crystal, space group, system, functional, remark, result, experimental value
B3 Os2, "P6₃/mmc, No. 194", -, r2SCAN meta-GGA, -, second-order elastic constant C33 939.0 GPa; second-order elastic constant C44 226.1 GPa; Poisson's ratio (Hill) 0.247; longitudinal sound velocity vl (polycrystalline) 6.760 km/s; shear sound speed (polycrystalline) 3.919 km/s; θD^el 609.1 K, -
ordered Cd₀.₂₅Zn₀.₇₅S, "Amm2, No. 38", "(001) in-plane biaxial strain of +1.6%, no out-of-plane cell relaxation", MS1, -, energy difference ΔE with respect to the unstrained lattice 4.811 meV/atom; mean in-plane normal stress in the tension-positive convention 2.368 GPa, -
ordered Ga₀.₂₅Sc₀.₇₅N, "R3̄m, No. 166", -, MACE-MPA-0+D3(BJ) (machine-learned potential), -, E_f -1.64 eV per atom, -
Ag1 Al4 Au4 Sr2 Zn1, "C2/m, No. 12", -, r2SCAN meta-GGA, -, atomic volume 21.0 A^3/atom, -
Cd1 Co3 O4, "P4̄m2, No. 115", -, HSE06 hybrid DFT, not the ground state, magnetic moment per atom 1.12 μB per atom, -
hexagonal close-packed elemental barium, -, initially HCP, PET-OMAD-S (machine-learned potential), -, atomic volume 58.3 A^3/atom, "Ba (Im-3m): volume 62.50 Å³/atom (5 K, diffraction)"
As1 K1 O1 Sr2, "P4/mmm, No. 123", -, DFT (PBEsol), -, bulk modulus B0 48 GPa, -
Ag1 Au1 Ni2, "Fm3̄m, No. 225", -, AM05, -, E_f 0.17 eV per atom, -
Al2 Pd1 Ru2, "Fmm2, No. 42", -, HSE06 hybrid DFT, -, calculated band-gap energy 0.00 eV, -
WZ indium monophosphide, -, "uniaxially strained by -2.4% along [112̄0], zero transverse strain", HSE06 hybrid DFT, -, calculated smallest direct gap 1.461 eV; energy difference ΔE with respect to the unstrained lattice 5.699 meV/atom; uniaxial tensile stress (negative in compression) -3.010 GPa, "InP (P63mc): band gap 1.42 eV (nanostructure, 300 K, photoluminescence)"
Al1 Au1, "P4/nmm, No. 129", -, HSE06 hybrid DFT, -, electronic DOS in a window of about ±0.4 eV centered on the Fermi energy 0.248 states/eV per atom, -
In4Sb3Se, I-42m, -, r²SCAN+SOC, -, atomic volume 35.1 A^3/atom, -
Mo3In, Pm-3n, -, PET-OMAD-S (machine-learned potential), -, bulk modulus B0 225 GPa, -
Ag1 Hg1 In1 Se3, "Cm, No. 8", -, r2SCAN meta-GGA, -, atomic volume 28.6 A^3/atom, -
Al2S3, I41md, -, HSE06 hybrid DFT, -, E_f -1.19 eV per atom, "Al2S3 (P61): formation enthalpy -172.9 kcal/mol (298 K, combustion microbomb calorimetry)"
wurtzite beryllium monoxide, -, -, sX-LDA, -, calculated smallest direct gap 9.378 eV, band gap 10.6 eV (wurtzite)